Computed values

We ran r2SCAN+D3(BJ)-ATM on Mg2HgO3 (R-3m, No. 166) and found that its hole mass (harmonic mean over directions) is 1.143 m_e. We ran DFT-r2SCAN on Sc2TiC2 (C2/c, No. 15) (with the lattice vectors of Sc2VC2) and found that its mean distance to the nearest neighbour is 2.147 Å and its mean distance from the Ti site to its 4 nearest neighbours is 2.082 Å. We ran r2SCAN+D4 on Sr2SiF8 (C2/m, No. 12) (uniaxially strained by +1% along [001]) and found that its volume is 14.1 Å³/atom. We ran PET-OMat-S (machine-learned potential) on ZnAl2Te4 (P-42m, No. 111) and found that its volume is 31.5 Å³/atom. We ran DFT-r2SCAN on ordered ZnS0.25Se0.75 (I-42m, No. 121) (uniaxially strained by +2% along [001]) and found that its static dielectric constant is 9.3. We ran vdW-DF3-opt1 on MgC2 (P42/mnm) (remark: without LO-TO splitting) and found that its highest zone-center phonon frequency is 1946 cm-1. We ran r2SCAN+D3(BJ) on Ca2Zn3SSe4 (R3m, No. 160) (remark: doubtful: it includes the strain energy of another functional's geometry) and found that its formation energy is -1.24 eV/atom. We ran DFT-r2SCAN on ScLiSe2 (R3m, No. 160) and found that its lowest optical phonon at the zone centre (negative if imaginary) is 100.1 cm⁻¹, its mean electronic relative permittivity is 6.173, its long-wavelength refractive index (mean over directions) is 2.485 and its birefringence (extraordinary less ordinary index) is -0.497. We ran r2SCAN+D3(BJ)-ATM on NbOClBr2 (C2) and found that its static dielectric constant is 6.7. In the lab, unstrained NbO (Pm-3m) shows a volume of 12.44 Å³/atom (diffraction). When NbO (Pm-3m) (+0.5% uniaxial strain along [111]) is calculated with MS2, the volume is 12.4 Å³/atom. When Ni5Au (P4/mmm, No. 123) is calculated with BEEF-vdW, the computed band gap is 0.00 eV. When MgZn2S3 (P3m1, No. 156) (under biaxial strain of +1% in the (0001) plane) is calculated with GLLB-SC, the computed smallest direct gap is 3.935 eV. When MgY2O4 (Cmce, No. 64) is calculated with SevenNet-0 (machine-learned potential), the volume is 12.7 Å³/atom. When CoIn2 (I4/mcm, No. 140) is calculated with DFT-PBEsol (remark: doubtful), the density of states within about 0.2 eV of the Fermi level is 0.719 states/eV per atom. When CuSiAsS (R3m) is calculated with DFT-r2SCAN, the mean electron effective mass is 0.25 m_e. When ordered La2Pt2Mg0.5Cd0.5 (C2/m, No. 12) is calculated with WC (remark: doubtful: it includes the strain energy of another functional's geometry), the energy of mixing from La2Pt2Mg and La2Pt2Cd in the Immm structure is -3.884 meV/atom. We ran PBEsol+D3 on BiSbAs2 (R3m, No. 160) (uniaxially strained by +1% along [1-100]) and found that its volume is 26.3 Å³/atom. We ran DFT-PBEsol on CaHgCl2 (R-3m, No. 166) and found that its computed band gap is 3.03 eV. When V2Au (C2/m, No. 12) is calculated with DFT-HSE06, the formation energy is -0.05 eV/atom. We ran DFT-HSE06 on Ga3AsSb2 (P3m1) (at 6 GPa) and found that its volume is 24.7 Å³/atom. We ran DFT-r2SCAN on Al3BP4 (Amm2) and found that its formation energy is -0.48 eV/atom. When Li6S2Se (I4/mmm, No. 139) is calculated with DFT (LDA) (remark: without LO-TO splitting), the highest zone-center phonon frequency is 509 cm-1. When Cs2AgAlCl6 (Fm-3m, No. 225) (with the lattice vectors of Cs2KAlCl6) is calculated with r2SCAN+D3(BJ), the lowest optical phonon at the zone centre (negative if imaginary) is 26.51 cm⁻¹, the mean electronic relative permittivity is 2.972, the long-wavelength refractive index (mean over directions) is 1.724 and the birefringence (extraordinary less ordinary index) is 0.000. We ran HISS+SOC on Zn2Hg4Se3S3 (P1, No. 1) and found that its volume is 24.7 Å³/atom. Experimentally, Ni (Fm-3m) has a volume of 10.94 Å³/atom (diffraction). We ran SevenNet-0 (machine-learned potential) on hcp Ni and found that its volume is 10.8 Å³/atom. When ordered In0.5Al0.5P (P-4m2, No. 115) is calculated with DFT (LDA) (remark: without LO-TO splitting), the highest zone-center phonon frequency is 431 cm-1. We ran DFT-HSE06 on ordered PbS0.25Se0.25Te0.5 (Pmm2, No. 25) (remark: doubtful) and found that its mean electron effective mass is 0.16 m_e. We ran r2SCAN+SOC on Al4AsSbBi2 (P2/m) (remark: doubtful: it includes the strain energy of another functional's geometry) and found that its formation energy is 0.06 eV/atom. We ran DFT-HSE06 on ordered In0.8Al0.2P0.8Sb0.2 (Imm2, No. 44) (ε = +1.5% along [010], all other strain components zero) and found that its computed smallest direct gap is 0.929 eV, its energy relative to the unstrained cell is 2.182 meV/atom and its uniaxial stress, positive in tension is 1.760 GPa. In experiments on KYS2 (R-3m), the band gap is 4.01 eV (doped, band edge in photoluminescence excitation). We ran GAM on KYS2 (R-3m, No. 166) (+2% biaxial (11-20) strain at constant perpendicular cell length) and found that its computed band gap is 2.57 eV. When CdGeP2 chalcopyrite (under biaxial strain of -1% in the (001) plane) is calculated with DFT-PBEsol (remark: without LO-TO splitting), the highest zone-center phonon frequency is 381 cm-1. When InAl2AsSb2 (P3m1, No. 156) is calculated with MS2 (remark: doubtful: it includes the strain energy of another functional's geometry), the formation energy is -0.22 eV/atom.